compound; symmetry; system; method; remark; result; measured
B2 FeAl; -; +1% uniaxial strain along [001]; MACE-MPA-0 (machine-learned potential); -; average volume per atom 12 Å³ per atom; unstrained FeAl (Pm-3m): volume = 12.32 Å³/atom (diffraction)
Sn3GeSi2N8; Pm; -; PET-MAD-S 1.6 (machine-learned potential); -; average volume per atom 13 Å³ per atom; -
BiSc₂N₃; No. 71; -; GGA-PBE; -; "length of lattice vector a 3.306 Å; b-axis length 4.805 Å; lattice parameter c 10.13 Å; density 7.032 g/cc; average nearest-neighbor distance 2.257 Å"; -
Ni4HCl; P-1; on the lattice of V4HCl; GGA-PBE; -; "average nearest-neighbor distance 2.063 Å; mean first-shell distance ⟨R⟩ for the Ni site 2.487 Å"; -
wurtzite BP; No. 186; -; GFN1-xTB (tight binding); -; "aggregate compressional wave velocity VP 10.92 km s⁻¹; polycrystalline shear wave velocity 6.880 km s⁻¹; θD from the mean sound velocity 985.2 K"; BP (F-43m): Debye temperature = 985 K
Tb₂MnAl₁₂; No. 125; -; GGA-PBE; -; "length of lattice vector a 5.897 Å; lattice parameter c 16.47 Å"; -
rhombohedral BiAlO₃; -; -; r²SCAN; without LO-TO splitting; highest-frequency Γ mode without LO–TO splitting 742 cm⁻¹; -
ordered W₀.₂₅Mo₀.₇₅N; No. 187; +3% uniaxial strain along [1-100], other dimensions held; DFT-LDA; -; computed Eg 0.0 eV; -